## titanium chromium gallium sulfide (Ti$_2$Cr$_2$GaS$_8$) (space group Imm2, #44), neutral $\mathrm{Ga_{Cr}}$, 26-atom cell, from the pure elements
r2SCAN+rVV10 results
remark: doubtful: it includes the strain energy of another functional's geometry
formation energy: 1.15 eV

## Fe3Pt13 (space group Amm2), neutral Pt vacancy (site 4 of 7), 32-atom cell, Fe-rich
SevenNet-0 (machine-learned potential) results
formation energy: 0.46 eV

## ordered Mg$_{0.5}$Cd$_{0.5}$Te (space group Pmc2$_1$, #26), (1 1 0) face, 4.0 Å film
r²SCAN results
electron affinity: 3.04 eV

## HfSiGe5C7 (space group Cm)
GFN1-xTB (tight binding) results
remark: doubtful: it includes the strain energy of another functional's geometry
ΔH$_{mix}$ relative to HfSi$_6$C$_7$ (Imm2) and HfGe$_6$C$_7$ (Imm2): -61.46 meV atom⁻¹

## Ca3Au4Sn (space group R-3m), In substituting for Au (14-fold site), 1 in 16
DFT-LDA results
remark: doubtful: it includes the strain energy of another functional's geometry
energy of substitution: 0.71 eV

## ordered Cd$_{0.75}$Hg$_{0.25}$As$_2$ (space group C222, #21)
PET-OMat-S (machine-learned potential) results
Γ-point frequency of the computational cell's topmost phonon branch: 243.2 cm-1
ΔH$_{mix}$ relative to CdAs$_2$ (I4122) and HgAs$_2$ (I4122): 2.553 meV atom⁻¹

## indium(III) phosphate (space group I4$_1$/amd, #141), $\mathrm{Ti_{In}}$, 1 in 8
WC results
net μ$_{spin}$ per cell: 1 μ_B
max. atomic spin moment m$_s$: 0.918 μ_B

## WMoSSe3 (space group P2/m)
rVV10 results
hole effective mass m$_h$* harmonically averaged over directions: 0.974 m_0
Voigt–Reuss–Hill shear modulus: 32.92 GPa
isotropic Young's modulus in the Voigt–Reuss–Hill (VRH) scheme: 81.51 GPa
Poisson's ratio (Voigt–Reuss–Hill average): 0.238

## AsBi$_6$Sb$_3$Se$_4$ (space group P1, #1)
DFT-LDA results
remark: doubtful: it includes the strain energy of another functional's geometry
E$_{form}$: -0.11 eV atom⁻¹

## TiPdTe4 (space group P-3m1), Co substituting for Pd, 1 in 4
rVV10 results
energy of substitution: 0.12 eV

## Ir-Cu compound Ir$_4$Cu (space group I4/m, #87)
HSEsol results
density of states within about 0.2 eV of the Fermi energy: 0.649 states/eV per atom

## paramelaconite (Cu$_4$O$_3$), $\mathrm{N_{O}}$ (site 1 of 2), 16.7% N
r2SCAN+D3(BJ) results
density of states within about 0.4 eV of the Fermi energy: 0.319 states/eV per atom
spin polarisation in the vicinity of the Fermi level: 30.54 %
net μ$_{spin}$ per cell: 2.13 μ_B
max. atomic spin moment m$_s$: 0.339 μ_B

## Ag2Al (space group P21/m), (010) surface, 6.0 Å film
PET-OMat-S (machine-learned potential) results
surface energy per unit area: 0.84 J m⁻²

## zirconium tin sulfide (Zr$_5$Sn$_3$S) (space group P6$_3$/mcm, #193), neutral $\mathrm{V_{Zr}}$ (8-fold site), 36-atom cell
HSE results
density of states within about 0.4 eV of the Fermi energy: 0.449 states/eV per atom

## ScRh3B2 (space group P6/mmm), neutral Sc vacancy, 36-atom cell
r²SCAN results
density of states within about 0.4 eV of the Fermi energy: 0.393 states/eV per atom

## cesium bromide (space group P6$_3$/mmc, #194), (10$\bar{1}$0) face, 12.9 Å film
WC results
electron affinity: 0.77 eV

## rock-salt scandium monosulfide (space group Fm$\bar{3}$m, #225), $\mathrm{Ni_{Sc}}$, 1 in 16
r²SCAN results
remark: doubtful
energy of substitution: 1.83 eV

## Rh-Pt-Ga compound RhPt$_2$Ga$_2$ (space group P$\bar{3}$m1, #164), neutral $\mathrm{Ga_{Pt}}$, 45-atom cell, from the pure elements
r2SCAN+SOC results
formation energy: 1.45 eV

## AuC$_2$Nb$_4$Si (space group P$\bar{6}$m2, #187), neutral $\mathrm{Si_{C}}$, 32-atom cell
r2SCAN-L results
density of states within about 0.4 eV of the Fermi energy: 0.527 states/eV per atom

## manganese cobalt germanide (MnCoGe) (space group P6$_3$/mmc, #194)
HSE results
density of states within about 0.4 eV of the Fermi energy: 0.255 states/eV per atom
spin polarisation in the vicinity of the Fermi level: -5.26 %
max. atomic spin moment m$_s$: 3.762 μ_B
measured: ordered moment 2.4 μB (hexagonal Ni2In-type, for Mn, NMR)

## yttrium aluminum oxide (Y$_3$AlO) (space group Pm$\bar{3}$m, #221), neutral $\mathrm{V_{O}}$, 40-atom cell, from the pure elements
DFT-LDA results
remark: doubtful: it includes the strain energy of another functional's geometry
formation energy: 7.21 eV

## TiRuRhIn (space group F-43m), neutral Ti-on-In antisite, 32-atom cell, from the pure elements
r²SCAN results
formation energy: -0.80 eV

## Ca-Zn-Ga compound CaZn$_3$Ga (space group I4mm, #107), $\mathrm{In_{Ga}}$, 1 in 5
r2SCAN+SOC results
density of states within about 0.4 eV of the Fermi energy: 0.381 states/eV per atom

## yttrium sesquiselenide (space group C2/c, #15)
GGA-PBEsol results
electron band mass: 0.34 m_0

## potassium rhodium fluoride (KRhF$_6$) (space group R$\bar{3}$m, #166), (11$\bar{2}$0) face, 11.3 Å film
TASK results
density of states within about 0.2 eV of the Fermi energy: 0.863 states/eV per atom
spin polarisation in the vicinity of the Fermi level: -100 %
max. atomic spin moment m$_s$: 1.302 μ_B

## Hf-Au-Cu-Zn compound Hf$_3$AuCu$_2$Zn$_3$ (space group P$\bar{6}$2m, #189)
optB88-vdW results
density of states within about 0.2 eV of the Fermi energy: 0.655 states/eV per atom

## Y-Fe-Ag compound Y$_3$FeAg (space group P2$_1$/m, #11), (0 1 0) face, 7.6 Å film
r²SCAN results
work function Φ: 2.73 eV

## B$_3$NTi$_3$ (space group Cmcm, #63)
r²SCAN results
cell length a: 3.178 angstrom
lattice parameter b: 27.52 angstrom
lattice constant c: 3.015 angstrom
theoretical density: 4.788 g/cm³
⟨d$_{NN}$⟩: 1.945 angstrom
shortest nearest-neighbor distance: 1.746 angstrom

## Zn4C4PN7 (space group P1)
GGA-PBEsol results
remark: doubtful
hole effective mass m$_h$* harmonically averaged over directions: 1.433 m_0

## At (space group Cmce), sheet, 2 layers
HSE06+D3 results
cleaving energy: 0.16 J m⁻²

## Ru-Ni-Al compound RuNi$_4$Al$_5$ (space group P4/m, #83), neutral $\mathrm{V_{Al}}$ (14-fold site), 30-atom cell, from the pure elements
AM05 results
remark: doubtful: it includes the strain energy of another functional's geometry
formation energy: 3.17 eV

## Sb4Sc3BiSe6Te6 (space group Pm)
r2SCAN+D3(BJ) results
E$_{form}$: -0.79 eV atom⁻¹